Computed values

HISS gives a Cr_Ni center in wolframite-type nickel(II) molybdate (sublattice concentration 1/4) (remark: not the ground state) a calculated largest eigenvalue gap in the neighborhood of the Fermi level of 2.687 eV, a calculated energy gap between occupied and unoccupied states of 0.000 eV, a total spin magnetic moment of the cell of 8 Bohr magnetons and a maximum spin magnetic moment on a single atom of 2.576 Bohr magnetons. Measurements on undoped NiMoO4 (P2/c) find a band gap of 1.7 eV (polycrystal, 295 K, optical reflectance edge). DFT-PBEsol predicts that a thin (0001)-oriented layer of Mg₂Sc₃Pd₄ (~9 Å thick, indexed on the ordered crystal's axes, outermost Sc replaced by Zr) has a work function Φ of 2.81 eV. DFT-HSE06 predicts that Nb3WCN3 [P3m1] (remark: doubtful: it includes the strain energy of another functional's geometry) has a formation enthalpy of -0.96 eV atom⁻¹. DFT-r2SCAN gives Zn substituting for Al in Al4PAs2Sb [I-42m] (1 in 16) a unit cell dimension a of 5.736 Å, a lattice constant c of 11.53 Å, an average distance from the dopant site to its 4 nearest neighbors of 2.493 Å and a ΔV/V (per-atom volumes) of -0.170 %.